DFT results

Compound; Space group; System; Method; Remark; Result; observed
La2Cl5At; Pm; neutral La vacancy (next to 1 At and 8 Cl), 32-atom cell; r2SCAN+rVV10; -; "computed widest band gap in the vicinity of the Fermi level 2.504 eV; computed energy gap between occupied and unoccupied states 0.000 eV"; -
K2NiF4-type Ca2SiO4; -; vanadium at the silicon position, on 1 of 9 sublattice sites; hybrid DFT (HSE06); -; "computed widest band gap in the vicinity of the Fermi level 3.063 eV; computed energy gap between occupied and unoccupied states 3.063 eV; net magnetic moment of the simulation cell (spin only) 1 Bohr magnetons; largest on-site spin moment 0.825 Bohr magnetons"; -
H2CuSe2O6; P21/c; aluminum at the copper position (AlCu), on 1 of 4 sublattice sites; PBE0; "not the ground state; doubtful"; computed widest band gap in the vicinity of the Fermi level 2.338 eV; -
MgHg3Zn2S6; Cm; -; GW (G0W0 from r2SCAN); -; "computed widest band gap in the vicinity of the Fermi level 1.481 eV; computed energy gap between occupied and unoccupied states 1.481 eV"; -
NiTa2O6; P42/mnm; cadmium at the nickel position (CdNi), on 1 of 4 sublattice sites; hybrid DFT (HSE06); -; "computed widest band gap in the vicinity of the Fermi level 4.297 eV; computed energy gap between occupied and unoccupied states 4.297 eV; net magnetic moment of the simulation cell (spin only) 6 Bohr magnetons; largest on-site spin moment 1.743 Bohr magnetons"; -
RbH2SeI; Pmma; -; DFT-PBEsol; -; "computed widest band gap in the vicinity of the Fermi level 3.539 eV; computed energy gap between occupied and unoccupied states 3.539 eV"; -
Sr2ScTaO6; C2/m; -; DD-r2SCANH; -; "computed widest band gap in the vicinity of the Fermi level 5.986 eV; computed energy gap between occupied and unoccupied states 5.986 eV"; -
Hg2Zn2SeTe3; Pm; -; hybrid DFT (HSE06); doubtful; computed widest band gap in the vicinity of the Fermi level 0.461 eV; -
In4AlP4As; I-4m2; silicon at the aluminum position (SiAl), on 1 of 5 sublattice sites; DFT-PBEsol; -; "computed widest band gap in the vicinity of the Fermi level 0.596 eV; computed energy gap between occupied and unoccupied states 0.000 eV"; -
SiO2; Ibam; selenium at the oxygen position (SeO) (site 1 of 2), x_Se = 2.08%; HISS; doubtful: the cell isn't fully relaxed; "computed widest band gap in the vicinity of the Fermi level 6.209 eV; computed energy gap between occupied and unoccupied states 6.209 eV"; undoped SiO2 (hexagonal, P3121): band gap 8.9 eV (direct)
ZnS; Cm; -; hybrid DFT (HSE06); -; "computed widest band gap in the vicinity of the Fermi level 3.335 eV; computed energy gap between occupied and unoccupied states 3.335 eV"; ZnS (phase not stated): band gap 3.6 eV (300 K)
Mn2GeBr6; C2/m; chromium at the manganese position (CrMn), on 1 of 8 sublattice sites; rVV10; doubtful: it relaxed to a cell whose proportions differ from the given one's by over 8%; "computed widest band gap in the vicinity of the Fermi level 0.784 eV; computed energy gap between occupied and unoccupied states 0.527 eV"; -
Na2ZrGe2O7; P-1; F substituting for O (site 4 of 7), 1 in 14; HSE12; -; "computed widest band gap in the vicinity of the Fermi level 2.446 eV; computed energy gap between occupied and unoccupied states 2.424 eV; net magnetic moment of the simulation cell (spin only) 1 Bohr magnetons"; -
ScAlTiO5; Cmc21; sulfur at the oxygen position (SO) (site 4 of 5), on 1 of 30 sublattice sites; DFT-PBEsol; -; "computed widest band gap in the vicinity of the Fermi level 2.532 eV; computed energy gap between occupied and unoccupied states 2.532 eV"; -
8H-SiC; -; bromine at the carbon position (BrC) (site 3 of 4), x_Br = 3.12%; GFN1-xTB (tight binding); -; "computed widest band gap in the vicinity of the Fermi level 1.169 eV; computed energy gap between occupied and unoccupied states 0.000 eV"; undoped SiC (8H, P63mc): band gap 2.86 eV (indirect, exciton gap)
AgInSe2; R-3m; -; hybrid DFT (HSE06); -; "computed widest band gap in the vicinity of the Fermi level 0.336 eV; computed energy gap between occupied and unoccupied states 0.336 eV"; AgInSe2 (chalcopyrite, I-42d): band gap 1.24 eV (300 K)
Sc7InN8; Pmmm; neutral indium-on-scandium antisite defect (InSc) (site 1 of 4), cell size N_atoms = 32; HISS; -; "computed widest band gap in the vicinity of the Fermi level 2.129 eV; computed energy gap between occupied and unoccupied states 2.129 eV"; -
α-V2O5; Pmmn; magnesium at the vanadium position (Mg(V)), on 1 of 8 sublattice sites; hybrid DFT (HSE06); doubtful: the cell's symmetry or starting geometry may have kept it from a lower structure; "computed widest band gap in the vicinity of the Fermi level 1.141 eV; computed energy gap between occupied and unoccupied states 0.899 eV; net magnetic moment of the simulation cell (spin only) 3 Bohr magnetons; largest on-site spin moment 1.898 Bohr magnetons"; undoped V2O5 (orthorhombic, Pmmn): optical gap 2.2 eV (single crystal, optical absorption edge)
Te4O9; R-3; hafnium at the tellurium position (HfTe) (6-fold site), on 1 of 16 sublattice sites; DFT (LDA); -; "computed widest band gap in the vicinity of the Fermi level 1.984 eV; computed energy gap between occupied and unoccupied states 0.000 eV"; -
Ba9Ge4O; C2/m; -; r2SCAN+D3(BJ)-ATM; -; "computed widest band gap in the vicinity of the Fermi level 0.337 eV; computed energy gap between occupied and unoccupied states 0.337 eV"; -
SrCaY4S8; R3m; neutral yttrium vacancy defect (VY) (4-fold site), cell size N_atoms = 28; B1WC; doubtful: the cells may differ in a second way, such as a distortion that only some of them made, so their differences needn't come from the stated change; "computed widest band gap in the vicinity of the Fermi level 1.693 eV; computed energy gap between occupied and unoccupied states 1.553 eV; net magnetic moment of the simulation cell (spin only) 1 Bohr magnetons; largest on-site spin moment 0.334 Bohr magnetons"; -
Sr2AlNbO6; Fm-3m; Zn substituting for Al, 1 in 4; DD-RSH-CAM; -; "computed widest band gap in the vicinity of the Fermi level 4.262 eV; computed energy gap between occupied and unoccupied states 0.000 eV; largest on-site spin moment 0.169 Bohr magnetons"; -
WSe2; P-6m2; -; rVV10; -; "computed widest band gap in the vicinity of the Fermi level 0.958 eV; computed energy gap between occupied and unoccupied states 0.958 eV"; WSe2 (P-6m2): optical gap 1.65 eV (film, 1 layer, A exciton absorption peak)
KTlS3; Cc; -; hybrid DFT (HSE06); -; "computed widest band gap in the vicinity of the Fermi level 1.660 eV; computed energy gap between occupied and unoccupied states 1.660 eV"; -
Sc4In3AlN8; Pmm2; neutral aluminum-on-scandium antisite defect (AlSc) (site 1 of 3), cell size N_atoms = 32; SCAN0; -; "computed widest band gap in the vicinity of the Fermi level 2.689 eV; computed energy gap between occupied and unoccupied states 2.689 eV"; -
Eu2H3Cl; P-3m1; neutral europium vacancy defect (VEu), cell size N_atoms = 24; hybrid DFT (HSE06); -; "computed widest band gap in the vicinity of the Fermi level 0.505 eV; computed energy gap between occupied and unoccupied states 0.000 eV; net magnetic moment of the simulation cell (spin only) 47 Bohr magnetons; largest on-site spin moment 6.572 Bohr magnetons"; -
La3BiO3; C2/m; -; GW (G0W0 from r2SCAN); -; "computed widest band gap in the vicinity of the Fermi level 1.447 eV; computed energy gap between occupied and unoccupied states 1.447 eV"; -
InGa3S4; R3m; -; HISS; -; "computed widest band gap in the vicinity of the Fermi level 2.505 eV; computed energy gap between occupied and unoccupied states 2.505 eV"; -
Ba3ZrTi2O9; Amm2; neutral O vacancy (next to 2 Ti), 30-atom cell; DFT (r2SCAN); -; "computed widest band gap in the vicinity of the Fermi level 2.524 eV; computed energy gap between occupied and unoccupied states 0.000 eV"; -
Cs2Co3S4; C2/m; potassium at the cesium position (KCs), on 1 of 8 sublattice sites; hybrid DFT (HSE06); -; "computed widest band gap in the vicinity of the Fermi level 1.997 eV; computed energy gap between occupied and unoccupied states 1.997 eV; net magnetic moment of the simulation cell (spin only) 36 Bohr magnetons; largest on-site spin moment 2.621 Bohr magnetons"; -
Ba4SeTe3; Cmmm; neutral tellurium vacancy defect (VTe) (site 2 of 2), cell size N_atoms = 32; hybrid DFT (HSE06); doubtful; computed widest band gap in the vicinity of the Fermi level 1.181 eV; -
Cd5Zn2S4Se3; R3m; -; HSE12; -; "computed widest band gap in the vicinity of the Fermi level 1.861 eV; computed energy gap between occupied and unoccupied states 1.861 eV"; -